First-principles data

wurtzite ZnTe by r2SCAN => average lattice thermal conductivity at room temperature 17.16 W/m·K, phonon thermal conductivity κph in the plane normal to c at room temperature 16.91 W/m·K, phonon thermal conductivity along the c-axis at room temperature 17.64 W/m·K, orientation-averaged phonon thermal conductivity at room temperature for isotopically pure material 17.80 W/m·K; vs expt.: ZnTe (F-43m): thermal conductivity 0.18 W/(cm K) (300 K, lattice part), thermal conductivity 13.21 W/(m K) (295 K, photopyroelectric diffusivity and effusivity); ZnTe (cubic, F-43m): thermal conductivity 0.18 W/(cm K) (300 K)
B1 Ni6 Y2 in #225 by SevenNet-l3i5 (machine-learned potential) => E_form -0.42 eV/atom
Pb3 S2 Se4 Sn3 in #1 by r2SCAN+rVV10 (remark: doubtful) => CBM effective mass 0.24 m_e
Li1 Pd2 Pt1 in #123 by PBEsol => ρ0λ averaged over transport directions 7.982 10⁻¹⁶ Ω m², ab-plane ρ × λ 8.518 10⁻¹⁶ Ω m², ρλ along the c-axis 7.088 10⁻¹⁶ Ω m², polycrystalline Poisson's ratio ν (Hill average) 0.326, polycrystalline longitudinal sound velocity 4.522 km s⁻¹, vt (polycrystal) 2.298 km s⁻¹
RbHS in P21/m by PBEsol => lowest optical phonon frequency at Γ (imaginary shown as negative) 29.78 1/cm, average ε∞ 2.915, n∞ (orientational average) 1.707
Ca1 I4 K2 in #12 by r2SCAN => E_form -1.89 eV/atom
ordered Mg₀.₇₅Zn₀.₂₅Se in #121 by HSE06 => CBM effective mass 0.19 m_e
ZnAlPTe in R3m by r2SCAN => CBM effective mass 0.35 m_e
As2 Au1 Bi2 Hg1 in #6 by HSE06 => volume 26.2 A^3/atom
Cl1 Na1 in #194 by OFR2 => computed electronic band gap 4.97 eV; vs expt.: Cl1 Na1 (cubic, Fm-3m): band gap 8.8 eV
InNbO4 in P2/c by SevenNet-l3i5+D3(BJ) (machine-learned potential) => volume 12.4 A^3/atom; vs expt.: volume 11.96 Å³/atom (diffraction)
CuAgIn2Se4 in I-4 by HSE06 => volume 26.5 A^3/atom
AuCuGa2O4 in P-6m2, at 16 GPa by DD-r2SCANH => computed electronic band gap 1.99 eV
Cr3 N2 in #166, -2.4% [11̄00] uniaxial strain, lateral dimensions fixed by r2SCAN => lowest optical phonon frequency at Γ (imaginary shown as negative) 168.3 1/cm
Al2 Mg1 O6 Sn1 in #164, at the lattice parameters of MgGa₂SnO₆ by HSE06+D3(BJ) => computed electronic band gap 1.43 eV
Al1 Fe1 Ge1 in #129, shear strain of +6.75% between the [110] and [001] directions by HSE06 => computed electronic band gap 0.00 eV